DFT results

In experiments on CaPd (Pm-3m), a = 3.518 Å (cP2). RPBE predicts that B2 CaPd has a lattice constant a of 3.593 Å.
GGA-PBEsol gives anatase TiO2:Ba,F (1 Ba replacing Ti, 2 F replacing O, 8-formula-unit cell) (stress-free P-42m cell, most stable atomic arrangement found, axes from the ideal anatase unit cell (a ≤ b)) (remark: not checked against measurements) a lattice constant a of 3.798 Å, a lattice constant b of 3.798 Å, a lattice constant c of 10.650 Å and a volume per formula unit of 38.41 Å³.
LDA predicts that polar orthorhombic (Pca21) HfO2 ((101) film at +3% biaxial strain) (remark: not checked against measurements) has a lattice constant a of 5.198 Å, a lattice constant b of 5.127 Å and a lattice constant c of 5.012 Å.
r²SCAN gives hexagonal HfNiAl (space group #189) a lattice constant a of 6.835 Å and a lattice constant c of 3.433 Å.
Experiment gives InBi (P4/nmm) a = 4.959, c = 4.84 Å (15 K, quoted from Kubiak and Janczak). r²SCAN predicts that InBi (space group P4/nmm) (remark: without dispersion, so weakly bound layers or chains may lie too far apart) has a lattice constant a of 4.858 Å and a lattice constant c of 5.361 Å.
As measured, NiSi (Pnma) has a = 5.15, b = 3.35, c = 5.6 Å (powder, X-ray diffraction, on the paper's own axes). r²SCAN gives MnP-type NiSi (space group Pnma) a lattice constant a of 5.111 Å, a lattice constant b of 3.3447 Å and a lattice constant c of 5.5689 Å.
HSE gives the polar orthorhombic Pca2_1 phase of ZrO2 with 12.5% of its cations replaced by Al plane by plane in adjacent planes normal to its a axis and 3.12% of its O sites vacant for charge compensation (fully relaxed Zr28Al4O62 supercell) (remark: not checked against measurements; the polar phase is strongly distorted) a lattice constant a of 5.223 Å, a lattice constant b of 5.018 Å and a lattice constant c of 5.070 Å.
r2SCAN+rVV10 gives P6_3mc GaN (under no external stress) a lattice constant a of 3.177 Å and a lattice constant c of 5.174 Å.
r2SCAN+rVV10 predicts that (Zn, O)-codoped rock-salt AlN with 2.08% of the cations replaced by Zn and 2.08% of the anions by O (zero pressure, one Al47ZnN47O SQS) (remark: not checked against measurements) has a lattice constant a of 4.040 Å.
LDA gives a rock-salt MgO supercell with 1 of its 16 Mg atoms replaced by Be ((111) film at +1% biaxial strain, space group Cm, pseudocubic axes a ≤ b ≤ c) (remark: not checked against measurements) a lattice constant a of 4.169 Å, a lattice constant b of 4.170 Å, a lattice constant c of 4.170 Å, a volume per formula unit of 18.12 Å³ and a largest deviation of a cell angle from 90° of 0.7 degrees.
GGA-PBEsol gives rutile TiO2 with 2 Gd_Ti and 1 V_O per 8-f.u. cell (most stable configuration found, fully relaxed cell, orthorhombic Imm2, parent rutile axes with a ≤ b) (remark: not checked against measurements; its symmetry isn't settled) a lattice constant a of 4.781 Å, a lattice constant b of 4.781 Å, a lattice constant c of 3.143 Å, a volume per formula unit of 35.65 Å³ and a largest deviation of a cell angle from 90° of 6.9 degrees.
GGA-PBEsol predicts that anatase-phase TiO2 in which 2 In and 1 W replace Ti atoms in a cell of 8 formula units (minimum-energy configuration among those examined, symmetry P1, at zero applied stress, ideal anatase axes ordered a ≤ b) (remark: not checked against measurements) has a lattice constant a of 3.835 Å, a lattice constant b of 3.852 Å, a lattice constant c of 10.004 Å, a volume per formula unit of 36.94 Å³ and a largest deviation of a cell angle from 90° of 0.6 degrees.
LDA predicts that Lu-substituted AlN in the layered hexagonal phase, kept flat, with Lu at 8.33% cation-site occupancy (Al44Lu4N48 SQS supercell, one configuration, coherent with wurtzite (0001) at 0% biaxial strain) (remark: not checked against measurements) has a lattice constant a of 3.140 Å and a lattice constant c of 4.416 Å.
LDA predicts that Ca-substituted perovskite SrTiO3 (4 Ca on Sr sites per 8 formula units) (one quasi-random cell, (001) film clamped to the lattice of LaNiO3, space group Pm, pseudocubic axes a ≤ b) (remark: not checked against measurements; for one orientation of the dopants) has a lattice constant a of 3.759 Å, a lattice constant b of 3.759 Å, a lattice constant c of 3.874 Å and a volume per formula unit of 54.74 Å³.
r2SCAN+rVV10 predicts that Ruddlesden-Popper-type Sr5Ti4O13 ((001) film at -3% biaxial strain, space group Ccce, the ideal Ruddlesden-Popper cell's axes a ≤ b) (remark: not checked against measurements) has a lattice constant a of 3.776 Å, a lattice constant b of 3.776 Å, a lattice constant c of 36.814 Å, a volume per formula unit of 262.45 Å³ and a mean bond angle at the anions that join octahedra of 168.9 degrees.
r2SCAN+rVV10 gives rutile TiO2 with 1 Mg for Ti and 2 F for O in 16 formula units (lowest arrangement found, stress-free, space group C2/m, the ideal rutile cell's axes a ≤ b) (remark: not checked against measurements) a lattice constant a of 4.598 Å, a lattice constant b of 4.598 Å, a lattice constant c of 2.955 Å, a volume per formula unit of 31.23 Å³ and a largest deviation of a cell angle from 90° of 0.6 degrees.
GGA-PBEsol gives Ga-substituted Al0.67Sc0.33N in the layered hexagonal phase, kept flat, with Ga at 25% cation-site occupancy (zero pressure, one Al20Sc16Ga12N48 SQS) a lattice constant a of 3.442 Å and a lattice constant c of 4.366 Å.
HSE gives polar orthorhombic HfO2 with both Sn substitution (3.12% of cation sites) and uncompensated O-site vacancies (3.12% of O sites) (zero pressure, one Hf31SnO62 SQS) (remark: not checked against measurements) a lattice constant a of 5.253 Å, a lattice constant b of 5.028 Å and a lattice constant c of 5.068 Å.
r2SCAN+rVV10 predicts that wurtzite-structure GaN with 41.7% of its cation sites occupied by Y (zero pressure, one Ga28Y20N48 SQS) (remark: not checked against measurements) has a lattice constant a of 3.459 Å and a lattice constant c of 5.321 Å.
Experimentally, CaNiGeH (P4/nmm) has a = 4.004, c = 7.765 Å (diffraction). r²SCAN predicts that tetragonal CaNiGeH (space group #129) has a lattice constant a of 3.953 Å and a lattice constant c of 7.825 Å.
GGA-PBEsol gives the polar Pca2₁ phase of Hf0.5Zr0.5O2 with 6.25 cat.% Nb and N on 3.12% of anion sites (zero pressure, one Hf15Zr15Nb2O62N2 SQS) (remark: not checked against measurements) a lattice constant a of 5.241 Å, a lattice constant b of 5.024 Å and a lattice constant c of 5.054 Å.
GGA-PBEsol gives rutile TiO2 with 2 Ga_Ti and 1 V_O per 8-f.u. cell (lowest-energy configuration found, (001) film under +2% biaxial strain, space group P1, ideal rutile axes with a ≤ b) (remark: not checked against measurements) a lattice constant a of 4.685 Å, a lattice constant b of 4.688 Å, a lattice constant c of 2.932 Å, a volume per formula unit of 32.18 Å³ and a largest deviation of a cell angle from 90° of 1.9 degrees.
GGA-PBEsol gives rutile TiO2 with 1 Ti replaced by Sn in a supercell of 8 formula units ((110) film coherently strained to SnO2, space group Cm, axes of the ideal rutile cell with a ≤ b) (remark: not checked against measurements) a lattice constant a of 4.615 Å, a lattice constant b of 4.615 Å, a lattice constant c of 3.211 Å, a volume per formula unit of 34.11 Å³ and a largest deviation of a cell angle from 90° of 4.2 degrees.
r2SCAN+rVV10 predicts that In-doped zinc-blende GaN (25% of cations replaced) (zero pressure, one Ga36In12N48 SQS) (remark: not checked against measurements) has a lattice constant a of 4.611 Å.
GGA-PBEsol predicts that layered hexagonal (held flat) ZnO with uncompensated vacancies on 4.17% of the O sites (fully relaxed Zn48O46 supercell) (remark: not checked against measurements) has a lattice constant a of 3.384 Å and a lattice constant c of 4.506 Å.
r²SCAN predicts that wurtzite AlN alloyed with Li and Si at 12.5% and 25% of the cation sites, respectively (zero pressure, one Al30Si12Li6N48 SQS) (remark: not checked against measurements) has a lattice constant a of 3.077 Å and a lattice constant c of 4.932 Å.
r²SCAN predicts that rhombohedral Rh3In2S2 (space group #166) has a lattice constant a (hexagonal axes) of 5.635 Å and a lattice constant c (hexagonal axes) of 13.611 Å.
r2SCAN+rVV10 gives Al,Ge-codoped polar orthorhombic (Pca2_1) Hf0.5Zr0.5O2 with Al on 6.25% and Ge on 3.12% of the cation sites and compensating vacancies on 1.56% of the O sites (zero pressure, one Zr15Hf14Al2GeO63 SQS) (remark: not checked against measurements) a lattice constant a of 5.249 Å, a lattice constant b of 5.000 Å and a lattice constant c of 5.049 Å.
GGA-PBEsol predicts that perovskite SrTiO3 with 2 Zr for Ti in 8 formula units (one quasi-random cell, stress-free, space group Cc, pseudocubic axes a ≤ b ≤ c) (remark: not checked against measurements) has a lattice constant a of 3.943 Å, a lattice constant b of 3.943 Å, a lattice constant c of 3.960 Å, a volume per formula unit of 61.56 Å³, a mean bond angle at the anions that join octahedra of 164.9 degrees and a largest deviation of a cell angle from 90° of 0.2 degrees.
GGA-PBEsol predicts that rutile TiO2 with 1 Hf for Ti in 8 formula units ((101) film clamped to the lattice of IrO2, space group P-1, the ideal rutile cell's axes) (remark: not checked against measurements; for one orientation of the dopants) has a lattice constant a of 4.653 Å, a lattice constant b of 4.472 Å, a lattice constant c of 2.991 Å, a volume per formula unit of 31.12 Å³ and a largest deviation of a cell angle from 90° of 1.3 degrees.
r2SCAN+rVV10 predicts that Ruddlesden-Popper-type Ca3Ti2O7 ((001) film at 0% biaxial strain, space group Cmc21, the ideal Ruddlesden-Popper cell's axes a ≤ b) (remark: not checked against measurements) has a lattice constant a of 3.824 Å, a lattice constant b of 3.824 Å, a lattice constant c of 19.352 Å, a volume per formula unit of 141.47 Å³ and a mean bond angle at the anions that join octahedra of 156.4 degrees.
LDA predicts that a (001) superlattice of rutile TiO2 and SiO2 (3 and 1 cation planes in turn, stress-free, space group Amm2, the ideal rutile cell's axes a ≤ b) (remark: not checked against measurements) has a lattice constant a of 4.450 Å, a lattice constant b of 4.450 Å, a lattice constant c of 2.874 Å, a volume per formula unit of 28.46 Å³ and a largest deviation of a cell angle from 90° of 0.1 degrees.